Simulation summary

zinc-blende AlN
functional: r2SCAN
mean atomic volume: 10 Å^3/atom
measured: AlN (P63mc): volume 10.43 Å³/atom (diffraction)

(100) LiSiNO surface (Pca21), 13.1 Å thick film
functional: PBEsol
calculated direct band gap: 3.683 eV

CsRb3Ga4S8 (C2)
functional: r2SCAN0
calculated energy band gap: 5.2 eV

CdZnGe2O6 (R3), neutral cadmium on the zinc site (Cd_Zn), 40-atom host supercell, chemical potentials taken from the elemental phases
functional: PBE
defect formation enthalpy ΔH_f: 0.6 eV

GaAlO3 (Cm)
functional: HSE06@PBE
calculated energy band gap: 5.0 eV
measured: GaAlO3 (alloy, R-3c): band gap 6.45 eV (film, XPS energy-loss onset)

Fe4CoNi3Al8 (Pm-3m)
functional: EAM (force field)
G_VRH: 36.66 GPa
Young's modulus E in the Hill approximation: 98.07 GPa
highest Gamma-point phonon wavenumber of the calculated cell: 338.2 1/cm
ΔE_mix vs. Fm-3m FeNiAl2 and Fm-3m FeCoAl2: 0.132 meV per atom
Poisson's ratio (Hill): 0.338
aggregate compressional wave velocity V_P: 5.328 km/s

BaCaF4 (R-3m)
functional: PBE
mean atomic volume: 17 Å^3/atom

Pd, (001) film, about 10 Å thick, with Cu for the outermost Pd
functional: PBEsol
N(E) within ~0.2 eV of E_F: 1.175 states/eV per atom

La3Rh3SnSb2 (Amm2)
functional: MACE-MPA-0 (machine-learned potential)
mean atomic volume: 23 Å^3/atom

(001) HfZr3O8 surface (Immm), 10.4 Å thick film
functional: PBE
mean nearest-neighbour distance: 2.037 Å
height difference between the highest and lowest nuclei in the film: 9.517 Å
separation of the closest pair of atoms: 1.975 Å

PtPdSi (P31m), neutral silicon vacancy (V_Si) (next to 6 Pd and 3 Pt), 27-atom supercell
functional: BLYP
N(E) within ~0.4 eV of E_F: 0.352 states/eV per atom

ScIn2Al3N6 (P31m)
functional: PBEsol
remark: doubtful
directional harmonic mean hole mass ⟨1/m_h*⟩⁻¹: 2.761 m_0

GaSe (P-6m2), sheet, 2 layers
functional: PBE+D3
directional harmonic mean hole mass ⟨1/m_h*⟩⁻¹: 2.004 m_0

MnCoAlSi (F-43m)
functional: PBEsol
unit cell dimension a: 5.599 Å

C14 ScOs2
functional: r2SCAN
N(E) within ~0.4 eV of E_F: 0.849 states/eV per atom

GeSiO4 (P21)
functional: PBEsol
heat of formation: -2.2 eV per atom

KLuF4 (R-3m)
functional: revPBE
remark: doubtful
directional harmonic mean hole mass ⟨1/m_h*⟩⁻¹: 5.325 m_0

W4Re (R-3m)
functional: LDA
remark: doubtful: it includes the strain energy of another functional's geometry
heat of formation: 0.0 eV per atom

CrPtTe4 (P-3m1), (10-10) surface, 10.3 Å film
functional: PBEsol
vacuum work function: 4.9 eV

(010) Al4PAs3 surface (Cm), 4.0 Å thick film
functional: LDA
remark: doubtful: it includes the strain energy of another functional's geometry
surface energy: 0.8 J/m²

(10-10) NiAs-type CrTe surface, 10.5 Å thick film
functional: PBEsol
mean nearest-neighbour distance: 2.748 Å
height difference between the highest and lowest nuclei in the film: 9.395 Å
separation of the closest pair of atoms: 2.738 Å

InGa3As2Sb2 (P3m1), neutral gallium vacancy (V_Ga) (site 2 of 3), biaxially strained by +1.6% in the (0001) plane, supercell of 32 atoms, pure-element chemical potentials
functional: PBE
defect formation enthalpy ΔH_f: 2.2 eV

Ba2Zr7O16 (R-3), Hf substituting for Zr (6-fold site), 1 in 7
functional: PBEsol
remark: doubtful
energy of substitution: -0.4 eV

(001) rock-salt LiCl surface (Fm-3m), 15.4 Å thick film
functional: HSE06
calculated energy band gap: 7.1 eV
measured: bulk LiCl (rock salt, Fm-3m): band gap 9.4 eV (mostly low-temperature values)